Compound, Space group, Case, experiment, Method, Mean atomic volume [Å³/atom]
rock-salt potassium iodide, -, -, volume 44.09 Å³/atom (diffraction), PET-OMAD-S+D3(BJ) (machine-learned potential), 39.8
ordered AgCl0.5Br0.5, "R-3m, #166", -, -, LDA, 20.5
FeAlF5, "Immm, #71", +2.25% uniaxial deformation along [010], unstrained FeAlF5 (Immm): volume 11.71 Å³/atom (diffraction), PBEsol, 12.1
NbVO4, Cmmm, -, -, PBE, 11.2
Fe, Fm-3m, -, volume 11.58 Å³/atom (diffraction), SevenNet-l3i5 (machine-learned potential), 10.7
tetragonal perovskite lead titanate, -, +1.6% equibiaxial strain in (110), unstrained PbTiO3 (P4mm): volume 12.63 Å³/atom (diffraction), PBEsol, 13.0
zirconia, "C2/m, #12", -, ZrO2 (P21/c): volume 11.70 Å³/atom (diffraction), LDA, 14.4
In2Cu, "P4/mmm, #123", pressure: 20 GPa, -, PBE+D3(BJ), 17.5